Calculated properties

DFT (PBE) gives Cu2MnAl Heusler alloy [Fm-3m] a heat of formation of -0.12 eV per atom.
rVV10 gives orthorhombic CsGdCdSe3 [Cmcm] a heat of formation of -1.38 eV per atom.
When FeAl (Pm-3m) is measured, the formation enthalpy is -50 kJ/mol (thermochemical measurement). BEEF-vdW gives B2 iron monoaluminide a heat of formation of -0.30 eV per atom.
BLYP gives lithiophilite (lithium manganese phosphate) a heat of formation of -2.17 eV per atom.
PBE+D3 gives cubic ytterbium telluride [Fm-3m] a heat of formation of -1.56 eV per atom.
When AlSb (F-43m) is measured, the formation enthalpy is -50.2 kJ/mol, or -0.26 eV/atom. LAK predicts that aluminum antimonide has a heat of formation of -0.24 eV per atom.
In experiments on InF3 (R-3c), the formation enthalpy is -1189.9 kJ/mol (298 K). BLYP predicts that rhombohedral indium fluoride [R-3c] has a heat of formation of -2.54 eV per atom.
As measured, Na2O (Fm-3m) has a formation enthalpy of -99.4 kcal/mol (anti-fluorite, 298 K). vdW-DF3-opt2 predicts that Na2O [Fm-3m] has a heat of formation of -1.35 eV per atom.
Experimentally, ScAu (Pm-3m) has a formation enthalpy of -152 kJ/mol. revPBE+D3 gives B2 ScAu a heat of formation of -0.83 eV per atom.
revPBE+D3 predicts that orthorhombic lanthanum nickel carbide [Amm2] has a heat of formation of -0.25 eV per atom.
In the lab, BiSeI (Pnma) shows a formation enthalpy of -103 kJ/mol, or -0.355 eV per atom (at 298 K, by electromotive force measurements). SCAN predicts that BiSeI [Pnma] has a heat of formation of -0.35 eV per atom.
B3LYP gives cubic europium(II,III) sulfide [I-43d] a heat of formation of -1.99 eV per atom.
DFT (r2SCAN) gives GaNb4S8 [F-43m] a heat of formation of -1.20 eV per atom.
DFT-LDA predicts that MnP-type palladium monogermanide has a heat of formation of -0.52 eV per atom.
DFT (PBE) predicts that orthorhombic cerium tritelluride [Cmcm] has a heat of formation of -0.98 eV per atom.
As measured, CaC2 (I4/mmm) has a formation enthalpy of -59.8 kJ/mol, or -0.207 eV/atom (C11, 298 K). DFT (PBEsol) predicts that CaC2 [I4/mmm] has a heat of formation of 0.07 eV per atom.
Experiment gives TiAl3 (I4/mmm) a formation enthalpy of -146.44 kJ/mol (298 K). rev-vdW-DF2 predicts that D022 TiAl3 [I4/mmm] has a heat of formation of -0.40 eV per atom.
DFT (PBEsol) predicts that triclinic AgPd(IO3)3 [P-1] (remark: it relaxed far from the starting structure) has a heat of formation of -0.35 eV per atom.
RPBE predicts that monoclinic Pb3Bi(PO4)3 [Cc] has a heat of formation of -1.77 eV per atom.
r²SCAN+D3 predicts that orthorhombic RbCuZrS3 [Cmcm] has a heat of formation of -1.50 eV per atom.
DFT (PBE) gives Fe2GeO4 [Fd-3m] a heat of formation of -1.23 eV per atom.
r²SCAN0 gives orthorhombic CsGdZnTe3 [Cmcm] a heat of formation of -1.42 eV per atom.
As measured, CeS (Fm-3m) has a formation enthalpy of -2.381 eV/atom (298 K). DFT-LDA gives NaCl-type cerium monosulfide a heat of formation of -2.12 eV per atom.
Measurements on NiCl2 (R-3m) find a formation enthalpy of -305.5 kJ/mol, or -1.055 eV/atom (CdCl2 type). optB86b-vdW predicts that CdCl2-type NiCl2 [R-3m] has a heat of formation of -0.81 eV per atom.